Calculated properties

r2SCAN meta-GGA gives copper aluminate spinel (remark: doubtful: the cell's symmetry or starting geometry may have kept it from a lower structure) a density of 4.585 g/cm³. As measured, CuAl2O4 (Fd-3m) has a density of 4.625 g/cm³ (spinel, X-ray density).
r²SCAN+D3(BJ) gives Pt2ScZn3 in No. 191 (-0.5% (0001) biaxial strain) a calculated band gap of 0.0 eV.
SevenNet-0 (machine-learned potential) predicts that LuO4Sc in No. 8 has a lowest optical phonon at the zone centre (negative if imaginary) of 123.2 cm⁻¹.
GW (G₀W₀@PBE) gives Li2GeN2 in I4/mmm a calculated smallest direct gap of 3.735 eV.
DFT (PBEsol) predicts that In3GaN2As2 in Amm2 has a formation energy of 0.1 eV/atom.
mBEEF gives GeMoTi in No. 129 a calculated band gap of 0.0 eV.
PBEsol on HSE06 bands with spin–orbit coupling predicts that BeS4Zn3 in No. 215 has an electron mobility at 300 K (mean over directions) of 358.3 cm²/(V s) and a hole mobility at 300 K (mean over directions) of 36.27 cm²/(V s).
r2SCAN meta-GGA gives chalcopyrite silver aluminium telluride a lowest optical phonon at the zone centre (negative if imaginary) of 31.83 cm⁻¹, a mean electronic relative permittivity of 7.582 and a long-wavelength refractive index (mean over directions) of 2.754.
r2SCAN meta-GGA gives OSSn in No. 18 a density of states within about 0.4 eV of the Fermi level of 0.064 states/eV per atom.
DFT (PBEsol) gives Al4BSb5 in R3m a volume of 27 Å³/atom.
HSE06 hybrid DFT gives AgNiY in No. 63 a density of states within about 0.2 eV of the Fermi level of 0.460 states/eV per atom.
mBEEF gives Rb4SeTe in No. 166 a volume of 48 Å³/atom.
mBEEF predicts that ZnPtSb in F-43m has a formation energy of -0.6 eV/atom.
GFN1-xTB (tight binding) predicts that In4P3Sb in No. 160 has a volume of 28 Å³/atom.
PET-MAD-S 1.6 (machine-learned potential) predicts that Zr3NbN2 in Amm2 has a volume of 15 Å³/atom.
rVV10 gives NbO5V in No. 31 (remark: doubtful: the cell and its end members may not have kept one structure) an energy of mixing from V2O5 and Nb2O5 in the Pmmn structure of 20.39 meV/atom.
optB88-vdW gives AuHfScZn in No. 99 a volume of 19 Å³/atom.
DFT (PBEsol) gives Ca2CuIO2 in No. 166 a static dielectric constant of 9.
r2SCAN meta-GGA gives CaINSr in No. 164 (-1.5% (0001) biaxial strain) a volume of 24 Å³/atom.
r2SCAN meta-GGA predicts that Cl6CsGaInK in No. 146 has a calculated smallest direct gap of 2.468 eV.
revM06 gives CuAu-I AlAs2Ga a calculated smallest direct gap of 3.353 eV.
r2SCAN meta-GGA predicts that BaCu3Pd2 in No. 191 has a volume of 18 Å³/atom.
r²SCAN+D4 predicts that As4Au2Ba3Zn2 in No. 164 (uniaxial strain ε = -1.5% along [1-100]) has an energy relative to the unstrained cell of 1.545 meV/atom and a uniaxial stress, positive in tension of -1.391 GPa.
optPBE-vdW predicts that BaLa2Au in P4mm has a volume of 36 Å³/atom.
PET-MAD-S 1.6 (machine-learned potential) gives Al5Si3Sr2 in No. 115 a formation energy of -0.2 eV/atom.
r²SCAN+D3(BJ) gives SSe3SnV in No. 8 (with the lattice vectors of ZrSnSSe3) (remark: doubtful: the cells may differ in a second way, such as a distortion that only some of them made, so their differences needn't come from the stated change) a lowest optical phonon at the zone centre (negative if imaginary) of -52.30 cm⁻¹.
HSE06 hybrid DFT gives F6NiRh in No. 148 a largest spin moment on one atom of 1.789 μB.
r2SCAN meta-GGA predicts that SrZrO3 in P21/m has a volume of 19 Å³/atom. Experiment gives SrZrO3 (Pnma) a volume of 13.79 Å³/atom (diffraction).
RS-DDH gives Cl3Si in No. 148 a calculated band gap of 8.4 eV.
DFT (PBEsol) gives F8MgY2 in No. 12 (uniaxial strain ε = +1.5% along [010]) a lowest optical phonon at the zone centre (negative if imaginary) of 109.0 cm⁻¹, a mean electronic relative permittivity of 2.381 and a long-wavelength refractive index (mean over directions) of 1.543.
HSE06 hybrid DFT gives MgZnO2 in R-3m (+1.6% uniaxial strain along [0001], other dimensions held) a calculated smallest direct gap of 3.915 eV. Measurements on MgZnO2 (alloy, P63mc) find a band gap of 4.5 eV (film).
HSE06 hybrid DFT gives Ag2HgO4Si in No. 31 a calculated smallest direct gap of 1.433 eV.